First-principles data

[PET-MAD-S 1.6 (machine-learned potential)] TiRuAl2 in I-4m2: V/N = 14.4 Å³ per atom
[GAM] Si3C in P3m1, at 20 GPa: V/N = 10.8 Å³ per atom
[r2SCAN+D3(BJ)-ATM] rhombohedral ZnIn2S4 in R3m: V/N = 22.8 Å³ per atom; vs measured: volume 22.65 Å³/atom (diffraction)
[r2SCAN meta-GGA] CaSO4 in I41/amd: V/N = 12.4 Å³ per atom; vs measured: CaSO4 (Cmcm): volume 12.73 Å³/atom (diffraction)
[rMS-RPBEl] CaMgAgY in F-43m, +3.6% uniaxial strain along [110]: V/N = 27.7 Å³ per atom
[PBEsol+D3] KHS in P21/m (remark: doubtful: it relaxed to a cell whose proportions differ from the given one's by over 8%): V/N = 21.3 Å³ per atom
[SevenNet-0 (machine-learned potential)] monoclinic BaBiO3 in C2/m: V/N = 17.2 Å³ per atom; vs measured: volume 16.51 Å³/atom (diffraction)
[DFT-LDA] MgZnSSe in P63mc, at 1 GPa: V/N = 21.4 Å³ per atom
[r2SCAN+D3(BJ)] Pt3TeS5 in Cm: V/N = 19.8 Å³ per atom
[PET-OMat-S (machine-learned potential)] MgSrCu2 in P63/mmc: V/N = 23.1 Å³ per atom
[DFT (PBEsol)] KRhSe2 in R3m, +1.5% biaxial strain in the (0001) plane: V/N = 22.8 Å³ per atom
[SCAN+rVV10] Si2STe3 in Cm: V/N = 33.0 Å³ per atom
[r2SCAN meta-GGA] HfWSn in I4/mmm: V/N = 20.2 Å³ per atom
[AFQMC] BeO in F-43m: V/N = 6.9 Å³ per atom; vs measured: BeO (P63mc): volume 6.90 Å³/atom (diffraction)
[SevenNet-0 (machine-learned potential)] Nb, +1% biaxial strain in the (001) plane: V/N = 18.4 Å³ per atom; vs measured: unstrained Nb (Im-3m): volume 18.07 Å³/atom (diffraction)
[MS1] PdAl in P213, +2% biaxial strain in the (001) plane: V/N = 14.6 Å³ per atom
[r2SCAN meta-GGA] Hf4ZrTiSn2 in I4/mmm: V/N = 21.1 Å³ per atom
[BLYP] ZnPdNiIn in F-43m: V/N = 16.2 Å³ per atom
[SG4] PdZn7 in Fm-3m: V/N = 13.8 Å³ per atom
[SG4] Rh3In in Pm-3m: V/N = 14.9 Å³ per atom
[MS-B86bl] CdS in R3m: V/N = 26.0 Å³ per atom; vs measured: CdS (F-43m): volume 24.81 Å³/atom (diffraction)
[PET-OMAD-S (machine-learned potential)] PbCd5Te2S4 in P1: V/N = 28.9 Å³ per atom
[DFT (PBEsol)] MgTe in Fm-3m: V/N = 25.7 Å³ per atom; vs measured: MgTe (P63mc): volume 32.42 Å³/atom (diffraction)
[r2SCAN meta-GGA] MoFe2Rh in I4/mmm (remark: doubtful): V/N = 13.3 Å³ per atom